First-principles data

* In3N2P (Cmc21): DFT-PBEsol (remark: doubtful: the gap is so narrow that the bands may be crossed or inverted) theoretical band gap Eg 0.07 eV
* MgLaIrGe2 (F222), I-4m2 order: DFT-HSE06 theoretical band gap Eg 0.00 eV
* LaSiO (R-3m): mBJ theoretical band gap Eg 0.86 eV
* IrRhNi2Al4 (R-3m): HISS+SOC theoretical band gap Eg 0.00 eV
* DyCu2Si2 (I4/mmm): PBEsol+SOC theoretical band gap Eg 0.00 eV
* beta-indium monoselenide (P63/mmc): evGW@r²SCAN theoretical band gap Eg 1.53 eV [experiment: band gap = 1.34 eV (as the energy of the lowest free exciton, at 17 K, by optical absorption, on a single crystal)]
* Ba5Mn5O13 (P4/m): DFT-HSE06 (remark: doubtful) theoretical band gap Eg 0.30 eV
* alpha-nickel molybdate, (100) biaxial strain, ε = +1.6%: DFT-HSE06 theoretical band gap Eg 4.20 eV [experiment: unstrained NiMoO4 (C2/m): band gap = 2.0 eV]
* SrAuO2 (Cmmm): revTPSS theoretical band gap Eg 0.00 eV
* HfZr4Hg (P4/mmm), on the lattice of HfZr4Zn: rMS-RPBEl theoretical band gap Eg 0.00 eV
* Na2InAlSe4 (I-4): DFT-HSE06 theoretical band gap Eg 3.00 eV
* chalcopyrite CuBSe2 (I-42d), at 12 GPa: MS-PBEl theoretical band gap Eg 1.39 eV
* Ti2Si2WC5 (P3m1): DFT-HSE06 theoretical band gap Eg 0.00 eV
* K2Ba2SbBi (P4mm): DFT-r2SCAN theoretical band gap Eg 0.99 eV
* TaV7 (I4/mmm), pressurized to 12 GPa: HISS theoretical band gap Eg 0.00 eV
* HgZnSeTe (Cc): r²SCANh theoretical band gap Eg 0.91 eV
* sodium aurate (Cmcm), uniaxial strain ε = +3% along [010]: DFT-PBEsol theoretical band gap Eg 1.01 eV
* VSnS2Se2 (P-3m1), constrained to the NbSnS2Se2 lattice: vdW-DF-cx theoretical band gap Eg 0.00 eV
* Nb2WMo4 (Fmm2): MS-PBEl theoretical band gap Eg 0.00 eV
* Pt10CoNi (P2/m): DFT-r2SCAN (remark: not the ground state) theoretical band gap Eg 0.00 eV
* Nb4W2RhCu (R-3m): DFT-PBEsol theoretical band gap Eg 0.00 eV
* SrSbAsO6 (P312): DFT-HSE06 theoretical band gap Eg 5.02 eV
* Rb2Li2ZrTe4 (C222): DFT-r2SCAN theoretical band gap Eg 1.94 eV
* Sc2InS (R-3m): MS0 theoretical band gap Eg 0.00 eV
* Sr2TiSnO6 (Pmm2): LAK theoretical band gap Eg 2.99 eV
* Zr5MoCu2 (I4/mmm), constrained to the Ti5MoCu2 lattice: OFR2 theoretical band gap Eg 0.00 eV
* In3GaTe4, 2D form, uniaxial Δa/a0 = -1.5%, with a the shortest lattice vector: HSE06@PBE theoretical band gap Eg 2.05 eV
* zirconium germanate (P4/nbm), +2% biaxial strain parallel to (001), zero out-of-plane strain: DFT-PBEsol theoretical band gap Eg 3.40 eV
* TaWCSi (R3m): LAK theoretical band gap Eg 0.00 eV
* Mg5Be2Se3Te4 (R3m): r²SCAN-L theoretical band gap Eg 2.16 eV
* MnFeCo16 (C2/m): HISS theoretical band gap Eg 0.00 eV
* CrPt (Pmma), on the lattice of VPt: DFT-HSE06 theoretical band gap Eg 0.00 eV